Simulation summary

[HSE06@PBE] KSrCO3F (P-6m2), -3% (0001) biaxial strain, out-of-plane dimension fixed: computed direct band gap = 6.143 eV [experiment: unstrained KSrCO3F (P-6m2): optical gap = 6.36 eV (single crystal, UV transmission cut-off wavelength)]
[PBE0] As2S3 (P-1), +2% (001) biaxial strain, out-of-plane dimension fixed: computed direct band gap = 3.839 eV [experiment: unstrained As2S3 (phase not stated): smallest direct gap = 2.8 eV (single crystal, absorption)]
[DFT-r2SCAN] InAl2P3 (C2/m), at 0.5 GPa: computed direct band gap = 0.906 eV
[DFT-HSE06] Li2AgAuP4 (P1): computed direct band gap = 1.102 eV
[HSE06+D3] ZrSnTe4 (Cmc21): computed direct band gap = 0.800 eV
[SCAN+rVV10] Pb4CdS2Te3 (Cm): computed direct band gap = 0.874 eV
[DFT-r2SCAN] Sc6S2OSe6 (Imm2), -2.4% (001) biaxial strain: computed direct band gap = 2.598 eV
[HSE03] HfTeSe4 (C2/m): computed direct band gap = 0.910 eV, harmonic average of the effective mass of holes over crystal directions = 0.186 mₑ
[DFT (LDA)] SnPt2O6 (C2/m), strained +3% in shear between [001] and [010]: computed direct band gap = 1.763 eV
[DFT-HSE06] InYAl2N4 (P3m1), -1.5% biaxial strain in the (0001) plane: computed direct band gap = 2.418 eV
[RS-DDH] calcite-type GaBO3 (R-3c), using the IrBO3 cell parameters: computed direct band gap = 6.188 eV, median energy of optical transitions = 13.67 eV
[DD-RSH-CAM] C2H6N4Se2 (P21/c), +1.5% (001) biaxial strain, out-of-plane dimension fixed: computed direct band gap = 3.096 eV
[DFT-HSE06] MgPbSnTe3 (P3m1), uniaxial strain ∥ [0001]: -1.5%: computed direct band gap = 0.876 eV, strain energy E_s = 1.050 meV per atom, tension-positive uniaxial stress = -0.710 GPa
[HSE06+D3] Hf4SnS7Se3 (P3m1): computed direct band gap = 2.120 eV
[DFT-HSE06] Hf2TiSiO8 (P2/m): computed direct band gap = 3.836 eV
[B1WC] C14H18Br2N2Pd (P-1), P = 2 GPa: computed direct band gap = 3.716 eV